Simulation summary

When Ca2FeH6 (Fm-3m) is calculated with GGA-PBEsol, the isotropic Poisson ratio (VRH) is 0.203, the longitudinal sound speed in the polycrystalline material is 6.652 km/s, the shear sound speed (polycrystalline) is 4.063 km/s and the θD^el is 636.9 K. We ran GGA-PBEsol on rock-salt ScP (Fm-3m) and found that its isotropic Poisson ratio (VRH) is 0.238, its longitudinal sound speed in the polycrystalline material is 7.446 km/s, its shear sound speed (polycrystalline) is 4.365 km/s and its θD^el is 548.5 K. We ran GGA-PBE on rock-salt InP (Fm-3m) and found that its isotropic Poisson ratio (VRH) is 0.294, its longitudinal sound speed in the polycrystalline material is 4.609 km/s, its shear sound speed (polycrystalline) is 2.491 km/s and its θD^el is 298.8 K. In the lab, InP (F-43m) shows a Poisson's ratio of 0.292 (isotropic average of measured elastic constants), a transverse speed of sound of 3.1 km/s and a Debye temperature of 322 K (referred to 0 K). In the lab, InP (zincblende, F-43m) shows a longitudinal speed of sound of 5.13 km/s (300 K). We ran GGA-PBE on rock-salt TiC (Fm-3m) and found that its isotropic Poisson ratio (VRH) is 0.211, its longitudinal sound speed in the polycrystalline material is 10.13 km/s, its shear sound speed (polycrystalline) is 6.128 km/s and its θD^el is 931.9 K. As measured, TiC (Fm-3m) has a Poisson's ratio of 0.17 (sound velocity), a longitudinal speed of sound of 10.03 km/s (298 K), a transverse speed of sound of 6.1 km/s (ceramic, 96% dense, pulse-echo ultrasonic) and a Debye temperature of 923 K. When c-silicon is calculated with LDA, the isotropic Poisson ratio (VRH) is 0.229, the Vickers hardness (empirical model) is 9.314 GPa, the longitudinal sound speed in the polycrystalline material is 8.660 km/s, the shear sound speed (polycrystalline) is 5.136 km/s and the θD^el is 624.5 K. In experiments on Si (Fd-3m), the Poisson's ratio is 0.279, the Knoop hardness is 1150 kgf/mm² (cubic, 298 K), the longitudinal speed of sound is 8490 m/s (typical value), the transverse speed of sound is 5.3 km/s (cubic) and the Debye temperature is 645 K (cubic, single crystal). We ran GGA-PBE on magnesium telluride (MgTe) (Fm-3m, No. 225) (remark: doubtful) and found that its isotropic Poisson ratio (VRH) is 0.229. When Sr2HfSiO6 (Fm-3m) is calculated with GGA-PBEsol, the isotropic Poisson ratio (VRH) is 0.246, the longitudinal sound speed in the polycrystalline material is 7.201 km/s, the shear sound speed (polycrystalline) is 4.178 km/s and the θD^el is 611.3 K. We ran PBEsol+D3 on cubic rubidium cadmium chloride (Pm-3m, No. 221) (lattice fixed to that of CsCdCl3) and found that its isotropic Poisson ratio (VRH) is 0.296, its longitudinal sound speed in the polycrystalline material is 4.094 km/s, its shear sound speed (polycrystalline) is 2.204 km/s and its θD^el is 241.1 K. We ran revPBE on pyrite-type iridium oxide and found that its isotropic Poisson ratio (VRH) is 0.290, its longitudinal sound speed in the polycrystalline material is 6.233 km/s, its shear sound speed (polycrystalline) is 3.388 km/s and its θD^el is 521.5 K. When Cu3Au-type SnNi3 is calculated with GGA-PBE, the isotropic Poisson ratio (VRH) is 0.296, the longitudinal sound speed in the polycrystalline material is 5.341 km/s, the shear sound speed (polycrystalline) is 2.876 km/s and the θD^el is 406.2 K. When magnesium sulfide (MgS) (Fm-3m, No. 225) (lattice fixed to that of MgSe) is calculated with GGA-PBE, the isotropic Poisson ratio (VRH) is 0.186, the longitudinal sound speed in the polycrystalline material is 5.802 km/s, the shear sound speed (polycrystalline) is 3.603 km/s and the θD^el is 429.4 K. We ran GGA-PBE on ScTi3N4 (Pm-3m, No. 221) and found that its isotropic Poisson ratio (VRH) is 0.212, its longitudinal sound speed in the polycrystalline material is 9.901 km/s, its shear sound speed (polycrystalline) is 5.984 km/s and its θD^el is 913.7 K. When pyrite iron disulfide (Pa-3, No. 205) is calculated with vdW-DF, the isotropic Poisson ratio (VRH) is 0.157, the longitudinal sound speed in the polycrystalline material is 7.869 km/s, the shear sound speed (polycrystalline) is 5.018 km/s and the θD^el is 678.3 K. In the lab, FeS2 (Pa-3) shows a Poisson's ratio of 0.137 (pyrite), a longitudinal speed of sound of 8000 m/s, or 8 km/s (pyrite, average P-wave velocity of mineral), a transverse speed of sound of 5.18 km/s (pyrite) and a Debye temperature of 630 K (calorimetric, Debye fit near T/theta = 0.3). When Zn4SnSiO8 (F-43m, No. 216) is calculated with GGA-PBE, the isotropic Poisson ratio (VRH) is 0.383, the longitudinal sound speed in the polycrystalline material is 6.048 km/s, the shear sound speed (polycrystalline) is 2.630 km/s and the θD^el is 396.4 K. When NaCl-type barium selenide is calculated with r²SCAN, the isotropic Poisson ratio (VRH) is 0.250, the longitudinal sound speed in the polycrystalline material is 3.779 km/s, the shear sound speed (polycrystalline) is 2.182 km/s and the θD^el is 216.5 K. When β′-AuZn is calculated with r²SCAN, the isotropic Poisson ratio (VRH) is 0.415. When Sc3InN4 (Pm-3m) is calculated with LDA, the isotropic Poisson ratio (VRH) is 0.224, the longitudinal sound speed in the polycrystalline material is 8.598 km/s, the shear sound speed (polycrystalline) is 5.127 km/s and the θD^el is 753.1 K. We ran GGA-PBE on aluminum antimonide (AlSb) (F-43m, No. 216) and found that its isotropic Poisson ratio (VRH) is 0.251, its Vickers hardness (empirical model) is 4.411 GPa, its longitudinal sound speed in the polycrystalline material is 4.660 km/s, its shear sound speed (polycrystalline) is 2.687 km/s and its θD^el is 284.2 K. As measured, AlSb (F-43m) has a Poisson's ratio of 0.33 (zincblende), a Knoop hardness of 4 GPa, a longitudinal speed of sound of 4.85 km/s (298 K), a transverse speed of sound of 2.84 km/s and a Debye temperature of 292 K (zincblende, 300 K). When zinc-blende SiGe (F-43m) is calculated with GGA-PBEsol, the isotropic Poisson ratio (VRH) is 0.220, the Vickers hardness (empirical model) is 8.498 GPa, the longitudinal sound speed in the polycrystalline material is 6.339 km/s, the shear sound speed (polycrystalline) is 3.799 km/s and the θD^el is 450.4 K. When rock-salt SrO (Fm-3m) is calculated with GGA-PBEsol, the isotropic Poisson ratio (VRH) is 0.238, the longitudinal sound speed in the polycrystalline material is 5.829 km/s, the shear sound speed (polycrystalline) is 3.418 km/s and the θD^el is 440.9 K. When SrO (Fm-3m) is measured, the Poisson's ratio is 0.21 (cubic, 293 K, polycrystal average from single-crystal data), the longitudinal speed of sound is 5.674 km/s (rock salt, single crystal, 300 K, Hill average from single-crystal constants, ultrasonic pulse), the transverse speed of sound is 3.43 km/s (300 K, Hill average of single-crystal elastic constants) and the Debye temperature is 438.1 K (rock salt, 298 K, from elastic constants, Hill average of single-crystal elastic constants, ultrasonic pulse). When CuWO3 (Pm-3m) is calculated with GGA-PBEsol, the isotropic Poisson ratio (VRH) is 0.419. When AuCu3-type YIn3 is calculated with GGA-PBEsol, the isotropic Poisson ratio (VRH) is 0.291, the longitudinal sound speed in the polycrystalline material is 3.697 km/s, the shear sound speed (polycrystalline) is 2.007 km/s and the θD^el is 231.7 K. We ran GFN1-xTB (tight binding) on zinc-blende boron nitride and found that its isotropic Poisson ratio (VRH) is 0.147, its Vickers hardness (empirical model) is 54.27 GPa, its longitudinal sound speed in the polycrystalline material is 15.76 km/s, its shear sound speed (polycrystalline) is 10.13 km/s and its θD^el is 1835 K. When BN (F-43m) is measured, the Poisson's ratio is 0.12 (single crystal, dense-aggregate value from single-crystal elastic constants), the Knoop hardness is 4700 kgf/mm² (cubic, HK 50), the longitudinal speed of sound is 16365 m/s (cubic, polycrystal, sintered single-phase compact), the transverse speed of sound is 11200 m/s, or 11.2 km/s (zinc blende, orientational average, inelastic X-ray scattering) and the Debye temperature is 1730 K (cubic, zinc blende). When B1 indium nitride is calculated with r²SCAN, the isotropic Poisson ratio (VRH) is 0.260, the longitudinal sound speed in the polycrystalline material is 6.228 km/s, the shear sound speed (polycrystalline) is 3.549 km/s and the θD^el is 503.6 K. Measurements on InN (P63mc) find a Debye temperature of 660 K (298 K).